C8H10Cl2O2Ru (P-1): calculated and measured properties

Volume. Calculations give 9.94 Å³/atom with r2SCAN+rVV10. Experiment gives 10.18 Å³/atom (150 K, diffraction).